DFT results

| compound | symmetry | system | functional | remark | result | experimental value |
|---|---|---|---|---|---|---|
| ScAlO3 | R3c | +1.5% biaxial strain in the (0001) plane | rigid-ion Morse (force field) | - | lowest optical phonon frequency at Γ (imaginary shown as negative) 206.1 1/cm | - |
| Sr2TiNbSe6 (strontium titanium niobium selenide) | No. 123 | - | PW91 | - | lowest optical phonon frequency at Γ (imaginary shown as negative) -34.52 1/cm | - |
| ordered Ge0.75Si0.25O2 | No. 3 | uniaxially strained by +3% along [100] | PBE | - | lowest optical phonon frequency at Γ (imaginary shown as negative) 183.7 1/cm; mean electronic dielectric constant ε∞ 4.425; isotropically averaged refractive index n(λ → ∞) 2.104 | - |
| intermetallic Co2ZrTi2 | No. 139 | - | MACE-MPA-0 (machine-learned potential) | doubtful: it relaxed to a cell whose proportions differ from the given one's by over 8% | lowest optical phonon frequency at Γ (imaginary shown as negative) 88.12 1/cm | - |
| PtO2 (platinum oxide) | - | sheet, biaxial in-plane strain ε = -1.6% | PBEsol | - | lowest optical phonon frequency at Γ (imaginary shown as negative) 509.0 1/cm | - |
| Cd2AsCl | No. 156 | - | AM05 | - | lowest optical phonon frequency at Γ (imaginary shown as negative) 31.27 1/cm | - |
| PtCoSi2 (platinum cobalt silicide) | No. 26 | - | PBE | - | lowest optical phonon frequency at Γ (imaginary shown as negative) 86.42 1/cm | - |
| intermetallic Co2CuAl3 | No. 12 | - | PET-OMat-S (machine-learned potential) | - | lowest optical phonon frequency at Γ (imaginary shown as negative) 116.5 1/cm | - |
| hexagonal La2O2S | P-3m1 | +2.4% biaxial strain in the (11-20) plane, other dimensions held | PBEsol | - | lowest optical phonon frequency at Γ (imaginary shown as negative) 96.04 1/cm; mean electronic dielectric constant ε∞ 5.310; isotropically averaged refractive index n(λ → ∞) 2.304 | unstrained La2O2S (P-3m1): electronic permittivity 4.67; unstrained La2O2S (hexagonal, P-3m1): refractive index 2.2 (single crystal) |
| Cd5ZnS3Se3 | P3m1 | - | PBEsol | - | lowest optical phonon frequency at Γ (imaginary shown as negative) 23.39 1/cm | - |
| Zn2PBr | - | sheet | PBEsol | - | lowest optical phonon frequency at Γ (imaginary shown as negative) 49.57 1/cm | - |
| ZnInGe (zinc indium germanide) | No. 216 | - | PBEsol | - | lowest optical phonon frequency at Γ (imaginary shown as negative) 92.87 1/cm | - |
| GaAlAsSb | R3m | - | PET-OMat-S+D3(BJ) (machine-learned potential) | - | lowest optical phonon frequency at Γ (imaginary shown as negative) 51.22 1/cm | - |
| GaBP2 | R3m | -4.5% biaxial strain in the (0001) plane | PBEsol+D3 | - | lowest optical phonon frequency at Γ (imaginary shown as negative) 107.0 1/cm | - |
| Na2NiO2 (sodium nickel oxide) | No. 71 | uniaxially strained by +1% along [100] | PET-MAD-S 1.6 (machine-learned potential) | - | lowest optical phonon frequency at Γ (imaginary shown as negative) 145.9 1/cm | - |
| Mg2CdZnS4 (magnesium cadmium zinc sulfide) | No. 12 | - | PBEsol | - | lowest optical phonon frequency at Γ (imaginary shown as negative) 75.82 1/cm | - |